Computed values

MgFeGaO4 (space group Imma, No. 74); r2SCAN+U; shear modulus: 79 GPa; elastic modulus: 207 GPa
Ho6BeS5 (space group C2/m); anisotropic Eliashberg theory in r2SCAN; anisotropic Eliashberg T_c (r2SCAN): 0.0 K
thortveitite-type In2Ge2O7 (space group C2/m); r2SCAN+rVV10; average volume per atom: 12.9 Å^3/atom; vs experiment: volume 12.73 Å³/atom (300 K, diffraction)
normal spinel MnGa2O4, (331)-oriented surface; DFT-r2SCAN (remark: may be polar); specific surface energy: 1.60 J/m2
GeV3O9 (space group Cc); Boltzmann equation in the hybrid HSE06 (remark: without scattering by spins); κ_L anisotropy (max/min) at 300 K from the HSE06 phonon BTE: 1.30; LTC in the most thermally resistive direction at 300 K from the phonon Boltzmann equation at the HSE06 level: 1.84 W/m·K; κ_l,avg (HSE06, T = 300 K): 2.1 W/m·K
Ba2Mn2O5 (space group Ama2, No. 40), double counting: following, bands: pbesol, kelvin: 600, wavelength: 633; PBEsol+DMFT at 600 K with no U on the anions, paramagnetic, at long wavelengths; static electronic refractive index (DFT+DMFT): 2.44
Ti5Ir3 (space group P4/mmm, No. 123), (103)-oriented surface; DFT-r2SCAN; specific surface energy: 2.25 J/m2
Sb(N3)Cl4 (space group P21/c, No. 14), (110)-oriented surface; r2SCAN+rVV10; specific surface energy: 0.12 J/m2
AgZn2InS4 (space group I-4, No. 82), carriers: electrons; PBEsol, with HSE06's band energies; mobility of electrons along the most favourable axis, calculated with full matrix elements: 510 cm²/Vs; basal-plane electron mobility (tetragonal, trigonal or hexagonal crystal): 500 cm²/Vs; c-axis electron mobility (tetragonal, trigonal or hexagonal): 480 cm²/Vs; electron mobility weighted by the density-of-states effective mass to the power 3/2: 40 cm²/Vs; τ_m (electrons): 56 fs; thermopower magnitude at an electron density of 10¹⁸ cm⁻³ from the same model: 240 μV K⁻¹
TbCu4Hg (space group F-43m, No. 216); DFT-r2SCAN (remark: 4f moments left out); net magnetization: 0.00 μB per atom
Cu4TiTe4 (space group P-43m, No. 215); DD-r2SCANH with spin-orbit coupling; difference between the lowest direct and fundamental band gaps (E_dir − E_g) in DD-r2SCANH: 0.14 eV
MgTiPt2 (space group Fm-3m); DFT-r2SCAN; enthalpy of formation: -0.92 eV per atom
CaCo2P2 (space group I4/mmm, No. 139), (001)-oriented surface; DFT-r2SCAN; specific surface energy: 1.07 J/m2
epsilon-Ag2V4O11 (space group C2/m); r2SCAN+rVV10; bulk modulus K: 92 GPa
Rb2Te3 (space group Pnma, No. 62); r2SCAN+rVV10; mass density: 4.58 g cm⁻³; signed distance to the hull of all other phases (positive above): -22 meV per atom; cohesive energy per atom: 2.69 eV per atom
Ni5Ge3 (space group C2/c, No. 15); r2SCAN, harmonic; r²SCAN maximum phonon frequency ω_max: 321 cm⁻¹; r2SCAN minimum phonon frequency ω_min over cell-doubling modes (< 0 if imaginary): 52 cm⁻¹; high-to-low edge ratio of the lowest-lying vibrational band gap at the r2SCAN level (1 if no gap opens): 1; single-axis r.m.s. atomic displacement √⟨u²⟩ of Ge at T = 0 K (r2SCAN meta-GGA): 0.0408 Å; Ge phonon band center from r2SCAN: 174 cm⁻¹; ⟨F⟩_Ge (r²SCAN): 153 N/m
AlICl2 (space group C2/m), carriers: electrons; DFT-HSE06; smallest HSE06 direct gap between the first and second conduction bands near the band edge: 0.57 eV; minimum direct CB1–CB2 splitting near the CBM (HSE06, up to 5 eV): 0.57 eV
Sc2SiTe (space group P63/mmc, No. 194), temperature: 300; Boltzmann equation in r2SCAN (remark: without scattering by electrons; metallic, and in good metals electrons carry most of the heat; the lattice part leaves out scattering by electrons, so may be too high); orientation-averaged phonon thermal conductivity at 300 K from r²SCAN Boltzmann transport calculations: 7.95 W/m·K; lattice thermal conductivity along the least conductive direction at 300 K (r2SCAN): 7.70 W/m·K; κ_ph anisotropy (most conductive over least conductive direction) at T = 300 K in r2SCAN: 1.05
LiYPtSn (space group F-43m, No. 216); r2SCAN+rVV10, harmonic; r2SCAN minimum phonon frequency ω_min over cell-doubling modes (< 0 if imaginary): 68 cm⁻¹; r2SCAN wavenumber of the highest optical mode at Γ excluding the non-analytical term: 330 cm⁻¹; lowest Γ-point optical phonon frequency (r2SCAN, negative if imaginary): 117 cm⁻¹; avg. phonon freq. (DFT, r2SCAN): 175 cm⁻¹; E_ZPE (r2SCAN): 32.6 meV per atom; high-to-low edge ratio of the lowest-lying vibrational band gap at the r2SCAN level (1 if no gap opens): 1.11
ScIn2 (space group Cmmm, No. 65), (110)-oriented surface; DFT-r2SCAN; work function Φ: 4.26 eV
AuCd2 (space group P63/mmc, No. 194); DFT-r2SCAN; net magnetization: 0.00 μB per atom
CaTi2N3 (space group P-3m1, No. 164); DFT-r2SCAN; bulk modulus K: 222 GPa
Hg2SnSiAs4 (space group I-4, No. 82), (103)-oriented surface; DFT-r2SCAN; specific surface energy: 0.52 J/m2
BaSrPb2O6 (space group Fm-3m, No. 225); DFT-r2SCAN; net magnetization: 0.00 μB per atom